(100) monoclinic Ge1 Nb1 Si3 Ti1 surface in C2, film thickness 6.3 Å by GGA-PBEsol -> surface energy 2.09 J/m²
TaVO5 in Pmn21, (100) surface, 9.4 Å film by r²SCAN -> ionization potential 6.85 eV
monoclinic C1 Hf1 N5 Nb3 Ti2 in Cm by MACE-MPA-0 (machine-learned potential) (remark: doubtful: the cell and its end members may not have kept one structure) -> energy of mixing ΔE_mix (reference states: HfTi2Nb3N6 and HfTi2Nb3C6, both in space group C2/m) -24.46 meV/atom
Al2PAs in P3m1, neutral Al vacancy (next to 1 As and 3 P), 36-atom cell, from the pure elements by PET-OMat-S (machine-learned potential) -> defect formation energy 4.88 eV
Y2C2IBr, Cl substituting for Br in a sheet, 1 in 4 by r²SCAN (remark: doubtful: it includes the strain energy of another functional's geometry) -> energy of substitution -0.37 eV
hexagonal S2 W1 in P63/mmc by PBE0 -> calculated widest gap in the density of states around EF 2.232 eV, calculated energy of the lowest unoccupied state relative to the highest occupied state 2.232 eV; vs lab value: band gap = 1.4 eV (indirect, bulk)
(110) orthorhombic Ni1 Pt1 Zn2 surface in Pmmm, film thickness 10.7 Å by vdW-DF-cx -> calculated bandgap energy 0.00 eV
Bi2 Ga1 In1, thin film exposing the (001) face, thickness ~15 Å, As replacing the outermost Bi atoms by GGA-PBE -> work function 5.04 eV
Sc4AlN5 in C2/m, neutral Al-on-Sc antisite (site 1 of 2), 30-atom cell by GGA-PBE -> mean outward relaxation of the nearest neighbours around the defect -0.072 angstrom, max. displacement of host atoms 0.117 angstrom
(010) orthorhombic Au1 Mn3 Pd2 surface in Cmmm, film thickness 6.0 Å by GGA-PBE -> work function 4.18 eV
rhombohedral Al1 Cd1 In1 O4 in R3m, neutral O vacancy (site 2 of 4), 28-site supercell by GGA-PBE -> max. displacement of host atoms 0.261 angstrom
(010) monoclinic O4 P1 Sb1 surface in P21/m, film thickness 18.2 Å by GGA-PBE (remark: doubtful: it includes the strain energy of another functional's geometry) -> surface energy 0.13 J/m²
InAlGa2P4 in Cm, (010) surface, 9.9 Å film by PBE+D3(BJ) -> ionization potential 5.47 eV
tetragonal B2 Ru5 Ta3 in P4/mbm by r²SCAN -> electronic density of states near the Fermi level (within about 0.4 eV) 0.194 states/eV per atom
Ga4AlB3N8 in Pmm2, Cd substituting for Ga (site 2 of 3), 1 in 8 by PET-OMat-S (machine-learned potential) -> energy of substitution 4.17 eV
zinc-blende GaN in F-43m by PET-OMat-S (machine-learned potential) -> volume per atom 11.8 Å^3/atom; vs lab value: GaN (P63mc): volume = 11.52 Å³/atom (diffraction)
rhombohedral Be2 I1 P1 in R3m, ultrathin sheet, 2-layer stack by HSE06 (remark: doubtful) -> ionization potential 5.72 eV
(110) zinc-blende AlP surface in F-43m, film thickness 3.9 Å by GGA-PBEsol -> ionization potential 6.05 eV
rhombohedral Mg1 S3 Zn2 in R3m, neutral S vacancy (next to 4 Zn), 24-site supercell by PBE0@PBE -> calculated widest gap in the density of states around EF 3.066 eV, calculated energy of the lowest unoccupied state relative to the highest occupied state 3.066 eV
(100) tetragonal Sn1 Te1 Zr1 surface in P4/nmm, film thickness 10.3 Å by GGA-PBE -> average nearest-neighbor distance 2.965 angstrom, vertical distance between the film's topmost and bottommost nuclei 8.746 angstrom, shortest interatomic distance 2.876 angstrom
tetragonal C2 Nb1 Ta1 in P4/mmm, Ti-for-Nb substitution, 1-in-8 replacement by r²SCAN -> lattice constant a 3.158 angstrom, c-axis lattice parameter 4.466 angstrom, average distance from the impurity site to the 6 nearest atoms 2.204 angstrom, ΔV_atom/V_atom -0.528 %
cubic Pb1 Se4 Sn3 in Pm-3m, Al-for-Pb substitution, 1-in-4 replacement by LDA (remark: doubtful: the moment doesn't fit the electron count, so bands are partly filled on this k-mesh) -> calculated energy of the lowest unoccupied state relative to the highest occupied state 0.000 eV
Zr4Al2SbP in Pm by RPBE -> electronic density of states near the Fermi level (within about 0.4 eV) 0.396 states/eV per atom
(11-20) rhombohedral Be2 Co4 Ga1 Ge1 surface in R-3m, film thickness 7.7 Å by GGA-PBEsol -> surface energy 2.41 J/m²